Computed values

Fe$_{3}$CoNi$_{2}$ (space group P3m1) by EAM (force field) => G$_{VRH}$ 42.96 GPa, aggregate Young's modulus Y (VRH) 116.7 GPa, second-order elastic constant C$_{11}$ 209.5 GPa, second-order elastic constant C$_{12}$ 150.8 GPa, second-order elastic constant C$_{13}$ 65.91 GPa, second-order elastic constant C$_{33}$ 256.9 GPa
GaAlN$_{2}$O$_{8}$ (space group C2), (001) plane strained biaxially by +1.6% by DFT-PBE => a-axis lattice constant 6.333 Å, b 6.559 Å, cell length c 6.543 Å, density ρ 3.088 g/cm^3, avg. NN distance r$_{NN}$ 1.458 Å, shortest Ga–X distance (X in the first shell) 1.872 Å
MnFeB$_{8}$ (space group P2/m) by DFT-PBE => maximum local spin moment 0.504 μ_B
CdZnSSe (space group P3m1), -0.5% biaxial strain in the (0001) plane by Stillinger-Weber (force field) => average volume per atom 23.7 Å³/atom
NaLiSn$_{4}$O$_{6}$ (space group P$\bar{3}$m1), same cell size and shape as NaLiNi$_{4}$O$_{6}$ by DFT-PBE (remark: doubtful) => density of electronic states g(E) within roughly 0.4 eV on either side of the Fermi level 0.289 states/eV per atom
CaScSi (space group P4/nmm) by DFT-PBEsol => ΔE$_{f}$ -0.53 eV atom⁻¹
ceria (cerium dioxide), (111) plane strained biaxially by +0.5% by LAK => E$_{strain}$ 0.275 meV per atom, mean in-plane stress σ$_{∥}$ (positive = tensile) 1.027 GPa
Sr2TiSnO6 (space group I4/m), on the lattice of Sr2HfSnO6 by mBJ (remark: doubtful) => hole effective mass (harmonic mean over directions) 1.786 m_e
TaNbWC$_{3}$ (space group P3m1) by DFT (LDA) (remark: doubtful: the k-mesh, or the interpolation on it, may be too coarse) => density of electronic states g(E) within roughly 0.2 eV on either side of the Fermi level 0.385 states/eV per atom
ZnPb$_{3}$ (space group P6$_{3}$/mmc) by DFT-r2SCAN => average volume per atom 27.7 Å³/atom
2H-zinc sulphide, +1.2% shear deformation between [11$\bar{2}$0] and [1$\bar{1}$00] by DFT-PBE => lowest Γ-point phonon frequency excluding acoustic modes (imaginary reported as negative) 67.27 cm-1
rock-salt RbCl (space group Fm-3m), at 1.5 GPa by PBE0 => calculated smallest direct gap 7.252 eV; vs experimental value: RbCl (rocksalt, Fm-3m) at ambient pressure: band gap 8.2 eV (80 K, direct, Γ15(3/2)-Γ1 interband threshold, optical absorption)
rocksalt tin(II) telluride (space group Fm$\bar{3}$m) by DFT-PBEsol => a-axis lattice constant 6.285 Å, density ρ 6.590 g/cm^3, avg. NN distance r$_{NN}$ 3.142 Å; vs experimental value: a = 6.313 Å (300 K), density 6.5 g/cm³
LaH$_{3}$O$_{3}$ (space group P6$_{3}$) by DFT-PBEsol => density ρ 4.633 g/cm^3, avg. NN distance r$_{NN}$ 1.199 Å, a-axis lattice constant 6.436 Å, cell length c 3.796 Å, ⟨d⟩ from the La site to its 12 NNs 2.599 Å; vs experimental value: LaH3O3 (hexagonal, P63/m): density 4.45 g/cm³
orthorhombic InS (space group Pnnm), at 3 GPa by PBE0@PBE => calculated smallest direct gap 2.571 eV; vs experimental value: InS (orthorhombic, Pnnm) at ambient pressure: smallest direct gap 2.58 eV (single crystal, 10 K, optical absorption)
TiCoSi (space group Pnma) by rSCAN => density of electronic states g(E) within roughly 0.4 eV on either side of the Fermi level 0.698 states/eV per atom
cubic perovskite BaMoO3 (space group Pm-3m), +3% biaxial strain in the (110) plane by MACE-MPA-0 (machine-learned potential) => E$_{strain}$ 16.85 meV per atom, mean in-plane stress σ$_{∥}$ (positive = tensile) 6.291 GPa
AuCu$_{2}$ (space group I4/mmm), ε_[110] = +1%, uniaxial by WC => density of electronic states g(E) within roughly 0.2 eV on either side of the Fermi level 0.299 states/eV per atom, mean carrier speed at the Fermi energy 10.26 10⁵ m/s
Ta$_{2}$V$_{2}$TiC$_{5}$ (space group I4/mmm) by SevenNet-l3i5 (machine-learned potential) => lowest Γ-point phonon frequency excluding acoustic modes (imaginary reported as negative) 95.48 cm-1
ordered Nb$_{0.5}$Ta$_{0.5}$C (space group P$\bar{6}$m2) by PBEsol+SOC => density of electronic states g(E) within roughly 0.2 eV on either side of the Fermi level 0.455 states/eV per atom, mean carrier speed at the Fermi energy 5.893 10⁵ m/s
WMoS$_{2}$Se$_{2}$ (space group P$\bar{6}$m2), pressure: 8 GPa by PBE+D3(BJ) => calculated smallest direct gap 0.998 eV; vs experimental value: WMoS2Se2 (alloy, P63/mmc): optical gap 1.74 eV (nanostructure, UV-Vis absorbance)
SrPt2 (space group Fd-3m) by DFT-PBE => average volume per atom 20.4 Å³/atom
rocksalt lithium bromide, +5.4% shear deformation between [001] and [110] by GW (G0W0 from PBE) => calculated E$_{gap}$ 6.94 eV; vs experimental value: unstrained LiBr (NaCl structure, Fm-3m): band gap 7.95 eV
B1 yttrium monosulfide by DFT-PBEsol => ΔE$_{f}$ -2.17 eV atom⁻¹
WVO$_{4}$ (space group Cmmm) by DFT-PBEsol (remark: doubtful: it includes the strain energy of another functional's geometry) => ΔE$_{f}$ -2.19 eV atom⁻¹
Mg2Cd4SeTe5 (space group Pmm2) by DFT-PBEsol => lowest Γ-point phonon frequency excluding acoustic modes (imaginary reported as negative) 29.03 cm-1
HfSnO$_{4}$ (space group Cmmm), ε_[100] = -2.4%, uniaxial by DFT-PBEsol => average volume per atom 12.1 Å³/atom
β-manganese dioxide (space group P4$_{2}$/mnm), ε_[001] = +2%, uniaxial by DFT-r2SCAN => maximum local spin moment 2.703 μ_B; vs experimental value: unstrained MnO2 (P42/mnm): ordered moment 2.34 μB (for Mn)
BaTaO3 (space group Pm-3m) by CHGNet 0.3.0 (machine-learned potential) => average volume per atom 14.1 Å³/atom
C11b niobium disilicide (space group I4/mmm) by DFT-PBE => lowest Γ-point phonon frequency excluding acoustic modes (imaginary reported as negative) 263.5 cm-1
VSnS4 (space group P2/m) by DFT-PBE (remark: not the ground state; doubtful: it includes the strain energy of another functional's geometry) => ΔE$_{f}$ -0.52 eV atom⁻¹
L12 NbIr$_{3}$ by DFT-PBEsol => second-order elastic constant C$_{44}$ 269.8 GPa, ν$_{VRH}$ 0.236, longitudinal wave velocity of the polycrystalline aggregate 5.809 km s⁻¹, transverse acoustic velocity v$_{T}$ in polycrystalline form 3.415 km s⁻¹, Θ$_{D}$ (elastic) 460.9 K